Calculated properties

With r2SCAN ΔSCF on r2SCAN+rVV10 geometries, we obtain for a Si atom (bonded to 3 Cl, and to Ti of the surface) of intact adsorbed Si2Cl6 on bare TiN(100) (coverage 0.86 per nm²) (remark: its lab check passed, but had no case like this; partly dissociated, with a bond stretched by over 18%) a binding energy of the Si 2p3/2 photoemission line (zero at the Fermi level, calibrated using one measured line) of 101.70 eV.
With DD-r2SCAN, we obtain for Co_La in A-La₂O₃ (ground-state structure at each charge state q) (remark: the supercell may bias an open shell's anisotropy; not checked against measurements) a minimum principal component of the elastic dipole tensor, charge state -1, Fermi level at the valence band maximum (positive for expansion) of -5.5 eV, a P_2 (principal elastic dipole components ordered P_1 ≤ P_2 ≤ P_3, positive = expansive), q = -1, E_F = E_VBM of -5.4 eV and a P_max(q = -1, E_F = E_VBM), largest eigenvalue of the elastic dipole tensor (positive = expansion) of 0.2 eV.
Calculations on Heusler Zn₂AuCu (space group Fm3̄m, cubic) (r2SCAN-relaxed structure) with HSE06 (remark: the lattice has imaginary phonons at 295 K in one or more functionals) yield a ρ₀λ product (constant mean free path approximation) of 8.05 ×10⁻¹⁶ Ω m².
Calculations on MeSH adsorbed on bare CoSi2(111), ending in a Si-Co-Si trilayer (associative (non-dissociative) adsorption at 0.91 nm⁻²) with r2SCAN+rVV10 (remark: not checked against measurements) yield an E_ads (negative for stable adsorption) of -1.14 eV.
Calculations on the gas-phase dissociative ionization e⁻ + InMe3(NCMe) → InMe2(NCMe) + CH3⁺ + 2 e⁻ (NCMe: acetonitrile) with PBE0-D3(BJ)//ωB97X-D3(BJ) (remark: not checked against measurements) yield a 0 K thermochemical limit for the reaction of 12.69 eV.
Calculations on cyclo[CH(O)CHCH₂CHCHCH]* → cyclo[CCH(O)CHCH₂CHCH]* + H* on Ir(211) with r2SCAN+rVV10//rev-vdW-DF2 (remark: the same calculation in rev-vdW-DF2 missed its lab check) yield a barrier height from the adsorbed reactant to the transition state of 0.84 eV.
Calculations on an O atom (bonded to 2 Al at 1.75 to 1.78 Å and 1 Zn at 1.97 Å; 0.2 Å into the amorphous InGaZn4O7 from the interface) in a stack of amorphous Al2O3 on amorphous InGaZn4O7 with HSE06 ΔSCF (remark: atoms' shifts narrowly missed their lab check; one small model of the interface) yield a ΔBE(O 1s) vs. the amorphous InGaZn₄O₇ interior mean of 0.33 eV.
Calculations on the Zr-Al compound Zr₅Al₄ (space group P6₃/mcm, hexagonal) with r2SCAN+rVV10//rev-vdW-DF2 yield a ΔE_f of -0.5 eV atom⁻¹. Experimentally, it has a formation enthalpy of -468 kJ/mol (Knudsen effusion).
With r²SCAN, we obtain for interstitial O atom at the asymmetric Σ75 interface joining (3 4̄ 0) and (2 1̄1 10) faces of fcc Cu grains, 52.2° misorientation (MLIP stability rank 13/96 (rank 1 most stable), solute coverage 1.04 atoms/nm²) (remark: not checked against measurements; may depend on the cell's size) a segregation energy relative to the most stable bulk Cu site (negative = bound) of -1.06 eV.
With rev-vdW-DF2, we obtain for the reaction of adsorbed AlH(CH₃)₂ with adsorbed TiCl₄ to give adsorbed AlH(CH₃)₂Cl and adsorbed TiCl₃ on Al-terminated γ-TiAl(110) a stretched Ti-Cl bond length in the TS geometry (bond breaking) of 3.26 Å, an Al-Cl bond length in the transition state (forming bond) of 2.54 Å, a TS imaginary mode frequency with a frozen slab (absolute value) of 81 cm⁻¹, a Q_ads^TS (Bader, net) of -2.01 e and an E_ZPE(TS) − E_ZPE(IS) of 0.01 eV.
Calculations on the reaction [C2H3O2]* + Hf(NMe2)4 → NMe2* + [C2H3O2]Hf(NMe2)3* (Hf(NMe2)4 = tetrakis(dimethylamido)hafnium) at a full inhibitor layer of acetic acid (bound by AcOH → C2H3O2* + ½ H2; 7.4 per nm²) on clean W(110) surface (10 Pa gas pressure, 1.48 nm² cell) with transition-state theory on r2SCAN+rVV10 (remark: not checked against measurements; from a constrained structure, not a true saddle; the final products' energy is unknown; with estimated vibrations) yield a log10(r_net / s⁻¹) per site at 150 °C, competing reactions neglected of -90.4, a log10(r_net / s⁻¹) per site at 250 °C, competing reactions neglected of -74.4 and a log10(r_net / s⁻¹) per site at 350 °C, competing reactions neglected of -63.5.
With CCSD(T)//ωB97X-D3(BJ), we obtain for dissociative electron ionisation of an isolated OsF₄ molecule giving neutral OsF₃, F⁺ and 2 outgoing electrons (remark: not checked against measurements; a ground state's spin is unsure) a 0 K thermochemical limit for the reaction of 21.63 eV.
Calculations on *SiCl(CH₃)₃ → *Si(CH₃)₃ + *Cl over Ru(0001) with harmonic transition-state theory on rev-vdW-DF2 (remark: this method missed its lab check on barriers) yield a log10 of the forward rate constant in s⁻¹ at 200 °C of 6.3, a log10 of the forward rate constant in s⁻¹ at 300 °C of 7.3, a log10 of the forward rate constant in s⁻¹ at 400 °C of 8.0, a log10 of the backward rate constant in site⁻¹ s⁻¹ at 300 °C and unit coverages of -2.3 and a log10 of the reaction probability per gas-surface collision at 300 °C of -2.8.
Calculations on Fᵢ–Ga_Si in Si (q = 0, point group C1) with HSE06 at r2SCAN's lattice yield a F–Si bond length at the defect (64-site supercell, single k-point) of 1.653 Å.
Calculations on PbTiO₃ crystallized in a perovskite lattice ((001) film at +1% biaxial strain, space group Amm2) with r2SCAN+rVV10 (remark: not checked against measurements) yield an energy of the strained cell relative to the stress-free cell of 35.0 meV per formula unit and a mean in-plane stress (positive for tension) of 1.7 GPa.
With r²SCAN, we obtain for Fᵢ in 4H-SiC (4H polytype, charge -1, C3v symmetry, atom: the defect's F, with 3 Si and 6 C as neighbours) (remark: further local modes may be missing) an on-site force constant along the stiffest axis (all other atoms fixed) of 16.8 eV/Å², a second-largest eigenvalue of the single-atom Hessian (all other atoms frozen) of 16.6 eV/Å² and an on-site force constant along the softest direction (all other atoms fixed) of 14.9 eV/Å².
With ωB97M(2)//PBE0-D3(BJ), we obtain for the gas-phase reaction Mo2I8 → 2 MoI4 (remark: not checked against measurements; a ground state's spin is unsure) a ΔH_298 of dissociation of 62.7 kJ/mol.
Calculations on a Cl atom (bonded to Hf of the surface) of reacted SiMe3Cl (split into C3H9Si (on O) and Cl (on Hf)) on fluorinated (001)-oriented m-HfO₂ slab with 7.6 bridge-bonded F atoms per nm² (surface concentration Γ = 0.95 nm⁻²) with r2SCAN ΔSCF on r2SCAN+rVV10 geometries (remark: not checked against measurements; one of several forms of this termination; the surface is metastable, as it has a lower form; other products may be lower) yield a Cl 2p3/2 BE shift (ref. Si-bonded Cl in TMCS gas) of -1.70 eV, an initial-state part of the Cl 2p3/2 shift (relative to Cl bonded to Si in gaseous SiMe3Cl) of -0.21 eV and a final-state (screening) part of the Cl 2p3/2 shift (relative to Cl bonded to Si in gaseous SiMe3Cl) of -1.49 eV.
Calculations on [Hg(NO₃)(H₂O)₅]+ in water (octahedral, singlet, ligand bound by 1 O; ligand, in any protonation state: nitrate) with B3LYP-D4/C-PCM with no outer waters yield a harmonic frequency of the highest-energy normal mode of 3817 cm⁻¹.
Calculations on the O atom (of those within 4 Å) whose 1s level changes most at an O vacancy holding one H (charge +1) in non-crystalline In-Zn oxide of metal composition In:Zn = 1:3 with LAK ΔSCF on r2SCAN geometries (remark: not checked against measurements; a learned potential made the glass; without the cell's charged background, about 0.2 eV higher per unit of positive charge; some sites aren't minima in HSE06; some sites include a lasting rearrangement of the glass) yield a site-averaged O 1s CLS (12 sites, site BE minus mean O BE in the defect-free film) of 0.16 eV, an O 1s binding energy minus its mean over O atoms in the defect-free film, lowest of 12 sites of -0.47 eV and an O 1s core-level shift (CLS) from the mean O 1s BE of the defect-free film, maximum across 12 sites of 0.58 eV.
With r2SCAN+rVV10, we obtain for MoOCl4 adsorbed on fluorinated α-Al2O3(0001), with 15.3 bridging F per nm² (coverage 0.73 per nm², intact) a q_ads (Bader, net) of 0.03 e and a change in vacuum level on adsorption of 0.08 eV.
Calculations on an O atom (bonded to 2 In and 1 Zn; to 3 In and 1 Zn without the defect; 2.22 Å from the defect) at an O vacancy (charge +2; the missing O was bonded to 4 In; nearest metals In at 2.1 Å, In at 2.5 Å, In at 2.6 Å, In at 2.7 Å and Zn at 3.6 Å) in amorphous InGaZnO_x (In/Ga/Zn molar ratio 2/1/1) with HSE06 on r2SCAN geometries (remark: such values missed their lab check; a learned potential made the glass; the sign means little, as η is near 1) yield a ¹⁷O quadrupole coupling C_Q (eQV_zz/h) of -2.86 MHz.
With HSE06, we obtain for hydrogen interstitial defect in amorphous In-Ga-Zn oxide of metal composition In:Ga:Zn = 1:1:4 (E_F − E_CBM = 0, Δμ = 0 with respect to ½H₂) (remark: a learned potential made the glass; not checked against measurements; some of its traps are shallow in r2SCAN, and may ionise in a larger cell) a formation energy spread (1σ) over sites at charge -1 of 0.44 eV.
Calculations on an O atom (bonded to 1 In and 2 Ga; to 1 In, 2 Ga and 1 Zn without the defect; 3.00 Å from the defect) at interstitial H (charge +1; as a hydroxyl; nearest metals Zn at 2.3 Å, Zn at 2.6 Å, Zn at 2.6 Å, In at 2.7 Å and In at 2.8 Å) in amorphous InGaZnO_x (In/Ga/Zn molar ratio 1/1/2) with LAK on r2SCAN geometries (remark: such values missed their lab check; a learned potential made the glass) yield a ¹⁷O quadrupole coupling C_Q (eQV_zz/h) of 3.70 MHz.
Calculations on YRu4Sn6 (space group I-42m) (r2SCAN structure) with PBEsol yield a ballistic-limit conductance per cross-sectional area, current crossing the (001) plane of 0.200 ×10¹⁵ S/m², a ballistic-limit conductance per cross-sectional area, current crossing the (100) plane of 0.184 ×10¹⁵ S/m², a ballistic-limit conductance per cross-sectional area, current crossing the (110) plane of 0.177 ×10¹⁵ S/m², a ballistic-limit conductance per cross-sectional area, current crossing the (101) plane of 0.194 ×10¹⁵ S/m² and a ballistic-limit conductance per cross-sectional area, current crossing the (111) plane of 0.189 ×10¹⁵ S/m².
Calculations on the formation of [MoF₄(H₂O)₂]⁻ from [MoF₃(H₂O)₃] and F⁻ in water with release of H₂O with ωB97M-V/C-PCM//B3LYP-D4 with no outer waters (remark: the same calculation in ωB97M-V/SMD missed its lab check) yield a log₁₀ K_bind (25 °C) of 14.9.
Calculations on the reaction [C4H9O3P]H* + HfI4 → [C4H9O3P]HfI3* + HI at a full inhibitor layer of butylphosphonic acid (bound by BuPO3H2 + OH* → PC4H10O3* + H2O; 3.4 per nm²), less one molecule per cell, on OH-terminated amorphous SiO₂ (4.1 OH nm⁻²) (surface cell area 1.45 nm²) with HSE06-D3(BJ)//r2SCAN+rVV10 (remark: not checked against measurements; a chelated product may be lower; one patch of a glass that a learned potential made; the slab has a lower form) yield a reaction energy including product desorption, relative to the separated reactants of -1.26 eV.
With PBEsol, we obtain for polar orthorhombic (Pca21) ZrO2 with uncompensated vacancies on 3.12% of the O sites ((111) film at +2% biaxial strain, Zr32O62 cell, single domain, axis 1 the long one and 3 along the polarization as counted from fluorite) (remark: not checked against measurements) an elastic tensor component C44 of 75 GPa, an elastic tensor component C55 of 67 GPa and an elastic tensor component C66 of 105 GPa.
Calculations on a Ga atom (bonded to 5 O; 3.56 Å from the defect) at an O vacancy holding one H (charge +1; as H on metal; the missing O was bonded to 1 In, 1 Ga and 1 Zn; nearest metals Ga at 1.9 Å, Zn at 2.3 Å, In at 2.6 Å, Zn at 3.0 Å and In at 3.5 Å) in amorphous InGaZnO_x (In/Ga/Zn molar ratio 4/2/3) with r²SCAN (remark: such values missed their lab check; a learned potential made the glass) yield a C_Q (e²qQ/h) of ⁷¹Ga of 19.0 MHz and an electric field gradient asymmetry parameter of 0.28.
Calculations on off-center substitutional H at the Ni site in nickel silicide Ni₂Si (space group Pnma, orthorhombic) (Ni 4c site with nearest-neighbor Si at 2.29 Å) with RPBE + defect scattering theory (remark: not checked against measurements) yield a Tr(Δρ_0)/(3c) (c → 0) of 11.7 μΩ cm per at.%.
With B2GP-PLYP-D3(BJ)//ωB97X-D3(BJ), we obtain for the gas-phase dissociative electron attachment e⁻ + W(O)Me → WMe + O⁻ (remark: not checked against measurements) a 0 K thermochemical limit for the reaction of 6.14 eV.
Calculations on the gas-phase dissociation SnMe2I → SnMe2 + I with r2SCAN-D4//ωB97X-D3(BJ) (remark: not checked against measurements) yield a bond strength (BDE, 0 K) of 2.02 eV.